Calculated properties

BaSc₂Ag₃ intermetallic [P4/mmm] by r²SCAN -> atomic volume 24 A^3/atom
V₅Ni intermetallic [Cmmm], at 3 GPa by N12 -> atomic volume 12 A^3/atom
scandium oxide (Sc₂O) [P3̄m1] by MS-PBEl -> atomic volume 16 A^3/atom
copper zirconium antimonide (CuZr₂Sb₃) [P4̄m2] by PET-OMat-S (machine-learned potential) -> atomic volume 22 A^3/atom [expt.: volume = 22.51 Å³/atom (diffraction)]
tantalum molybdenum nitride (Ta₂MoN₃) [R32], -1% uniaxial strain along [0001] by r²SCAN -> atomic volume 10 A^3/atom
Ir₂CuZn intermetallic [P4mm], +0.75% uniaxial strain along [100] by HSE06 -> atomic volume 14 A^3/atom
PtAu₃ intermetallic [P6̄m2] by MACE-MPA-0 (machine-learned potential) -> atomic volume 17 A^3/atom
AgGaGeSe4 [I-4], +2.4% uniaxial strain along [100] by PET-OMat-S (machine-learned potential) -> atomic volume 27 A^3/atom
ordered Ge₀.₅Si₀.₅C [R3m], at 10 GPa by LDA -> atomic volume 11 A^3/atom
CuAl7 [Cmmm] by PET-MAD-S 1.6 (machine-learned potential) -> atomic volume 15 A^3/atom
radium zirconium tin oxide (Ra₂ZrSnO₆) [Fm3̄m] by HISS+SOC -> atomic volume 15 A^3/atom
moganite (SiO₂) [C2/c] by r2SCAN+rVV10 -> atomic volume 12 A^3/atom [expt.: volume = 12.67 Å³/atom (298 K, diffraction)]
Y₃SeP₂ [Immm] by r²SCAN -> atomic volume 23 A^3/atom
calcium silver cadmium silicide (CaAgCdSi₂) [I4̄m2] by HISS -> atomic volume 20 A^3/atom
MoPtNi2 [Pmm2] by GGA-PBEsol -> atomic volume 13 A^3/atom
Ga₅In₂As₄Sb₃ [R3m] by GGA-PBEsol -> atomic volume 27 A^3/atom
w-BN [P6₃mc], +2.4% uniaxial strain along [11-20] by PET-MAD-S 1.6 (machine-learned potential) -> atomic volume 6 A^3/atom [expt.: unstrained BN (F-43m): volume = 5.91 Å³/atom (diffraction)]
zinc-blende MnN [F-43m] by r2SCAN+rVV10 -> atomic volume 9 A^3/atom
MgZnCdHgSe₄ [I4̄] by PET-OMat-S (machine-learned potential) -> atomic volume 28 A^3/atom
TaPd₂ intermetallic [I4/mmm] by WC -> atomic volume 16 A^3/atom [expt.: TaPd2 (Immm): volume = 15.36 Å³/atom (diffraction)]
Ga2AlNP2 [Imm2], -3% biaxial strain in the (001) plane by LDA -> atomic volume 16 A^3/atom
scandium titanium nitride (Sc₂TiN₃) [Immm] by HSE12s -> atomic volume 10 A^3/atom
zirconium copper germanide (ZrCuGe₂) [P4/nmm] by GGA-PBEsol -> atomic volume 16 A^3/atom
Al₂SeSBr₂ [P1̄] by r2SCAN+D3(BJ) -> atomic volume 27 A^3/atom